Computed values

Formula	Space group	System	experiment	Theory	Remark	Result
Ba2NiWO6 (barium nickel tungsten oxide)	Fm-3m	-	Ba(Ni0.5W0.5)O3 (alloy, Fm-3m): static permittivity = 18.1 (ceramic, at 8.22 GHz)	r²SCAN+U, with HSE06's ε∞	-	static permittivity 19.5
half-Heusler RhScTe	-	-	-	Boltzmann equation in r²SCAN+rVV10	-	share of the lattice thermal conductivity that is tunnelling between modes at 300 K by the Boltzmann equation in r2SCAN 0.00 %; ratio of the best direction's lattice thermal conductivity to the worst's at 300 K by the Boltzmann equation in r2SCAN 1.00; lattice thermal conductivity in its worst direction at 300 K by the Boltzmann equation in r2SCAN 14.41 W/(m K); mean width of the phonons, as a share of their frequency, at 300 K by the Boltzmann equation in r2SCAN 0.50 %; mean lattice thermal conductivity in r2SCAN with dispersion forces at 300 K 14.41 W/(m K)
NbSn	P63/mmc	(10-12) surface	-	r2SCAN	perhaps lowered by a distortion	surface energy 0.10 J/m2
intermetallic Li2BaPb3	P6/mmm	(30-31)-oriented surface	-	r2SCAN	-	surface energy 0.46 J/m2
In2SnSe (indium tin selenide)	I-42d	-	-	HSE06+D3	-	volume 31.6 Å³/atom
Mg2SnSiN4	I-42m	-	-	DD-r²SCANH with spin-orbit coupling	-	excess of the least direct gap over the band gap by DD-r2SCANH 0.51 eV
Cu6Zn2Ge (copper zinc germanide)	P-1	-	-	linear response in r²SCAN	-	electron-phonon coupling λ in r2SCAN 0.32
chalcopyrite-type N2NaP	-	-	-	PBEsol, with HSE06's band energies	-	acoustic phonons' share of the electrons' resistance, to the nearest 5% 20 %; momentum relaxation time of electrons 22 fs; electron mobility from full matrix elements, along the best axis 46 cm²/(V s); size of the Seebeck coefficient with 10¹⁸ electrons per cm³, by that model 440 μV/K; electrons' density-of-states mass on HSE06's bands 0.88 mₑ; acoustic phonons' share of the holes' resistance, to the nearest 5% 20 %
rock-salt BaO	Fm-3m	-	highest zone-centre phonon = 146 cm⁻¹ (infrared TO mode)	r²SCANh	without LO-TO splitting	top optical phonon 110 cm-1
InSn2Te3 (indium tin telluride)	P-3m1	-	-	r²SCAN+rVV10	-	spin polarisation of the current, negative for the minority spin 0.00 %; root-mean-square Fermi velocity 7.38 10⁵ m/s; lowest plasma frequency of any direction 3.65 eV; resistivity times mean free path 26.6 10⁻¹⁶ Ω m²; resistivity times mean free path, along the best axis 23.5 10⁻¹⁶ Ω m²; resistivity times mean free path, along the worst axis 28.5 10⁻¹⁶ Ω m²
Zn2WO4 (zinc tungsten oxide)	Imm2	-	-	r2SCAN	-	shear modulus 66 GPa; Young's modulus 176 GPa
Ga2SeSi	I-42d	-	-	r2SCAN	-	calculated band gap 1.39 eV
intermetallic HgTl6	R-3	(10-10)-oriented surface	-	r2SCAN	-	surface energy 0.34 J/m2
intermetallic V6Cr5Ru	Immm	-	-	Meep, on r²SCAN	-	contrast of the mask's dense lines 91.6 %; mask's difference in best focus between two pitches 15.2 nm
intermetallic Pd2Zn	Pnma	(1 0 1)-oriented surface	-	r2SCAN	-	surface energy 1.57 J/m2
Ni5Ge (nickel germanide)	P4/mmm	-	-	r2SCAN	-	energy of formation -0.13 eV/atom
Ba9Ca3Fe8La4O30	P1	-	-	r²SCAN+U	the magnetic order is undecided	net moment 0.37 μB/atom
Cu2ZnSiS4	Pmn21	-	volume = 18.26 Å³/atom (296 K, diffraction)	r2SCAN	-	volume 17.9 Å³/atom
Hg2CdZnS4	I-42m	-	-	r2SCAN	-	energy of formation -0.54 eV/atom
Mn3NPt antiperovskite	-	-	volume = 12.53 Å³/atom (diffraction)	r2SCAN	-	volume 12.7 Å³/atom
CoB (cobalt boride)	Pnma	-	volume = 7.86 Å³/atom (diffraction)	PBEsol	-	volume 7.5 Å³/atom
MgCd3Te4 (magnesium cadmium telluride)	Amm2	-	-	phonons at Γ and the response to a field (r²SCAN+rVV10)	-	static permittivity, as AMSET was given it 9.5; polar phonon's effective energy 22 meV
Mn5O8	C2/m	start: r²SCAN	-	G0W0 from r²SCAN	-	band gap by G0W0 from r2SCAN 1.68 eV; least direct gap within one spin by G0W0 from r2SCAN 1.90 eV; splitting of the conduction edge between the spins by G0W0 from r2SCAN 0.00 eV; splitting of the valence edge between the spins by G0W0 from r2SCAN 0.00 eV
YHf4N4 (yttrium hafnium nitride)	I4/m	-	-	r2SCAN	-	energy of formation -1.72 eV/atom
Ba2MgCoCr2F14	C2/c	-	-	r²SCAN+U	the magnetic order is undecided	net moment 0.00 μB/atom
La3SnTe2 (lanthanum tin telluride)	C2/c	(1 0 -1)-oriented surface	-	r²SCAN+rVV10	-	work function 3.19 eV
MnSc4S7 (manganese scandium sulfide)	Cm	-	-	r2SCAN	-	net moment 0.00 μB/atom
NaCl-type AsZr	-	-	-	r2SCAN	-	spread of the superconducting gap over the Fermi surface in r2SCAN, with any correction for spin-orbit coupling 68 %; London penetration depth without defects in r2SCAN, with any correction for spin-orbit coupling 45 nm; coherence length without defects in r2SCAN, with any correction for spin-orbit coupling 72 nm; product of λ and the phonons' mean square energy in r2SCAN, with any correction for spin-orbit coupling 196 meV²; logarithmic mean energy of the phonons that couple in r2SCAN, with any correction for spin-orbit coupling 12.5 meV
Ag2BeSiTe4	I-42m	-	-	HSEsol	-	net moment 0.00 μB/atom
CdZn2O3 (cadmium zinc oxide)	Cc	-	-	HSE06	-	calculated least direct gap 1.73 eV
Ti2W2C3 (titanium tungsten carbide)	C2/m	-	-	r2SCAN	-	width of the hyperbolic range of photon energy 0.00 eV; chroma C* 3; lightness L* 77; redness a* 0.00; yellowness b* 2.7; least plasma energy over polarisations 3.34 eV
Mg3ZnO4	Pmn21	-	-	AMSET without the carriers' screening of phonons (r²SCAN's bands fitted to HSE06's, with spin-orbit coupling)	-	share of polar phonons in the pure crystal's scattering of holes at 900 K 75 %; ratio of the best axis's peak power factor with holes at 900 K by AMSET to the worst axis's at that doping 1.9; peak power factor with holes at 900 K by AMSET along the best axis 1.6 μW/(cm K²); conductivity with 10¹⁹ holes per cm³ at 900 K by AMSET 0.00 S/cm; mobility with 10¹⁹ holes per cm³ at 900 K by AMSET 0.0 cm²/(V s)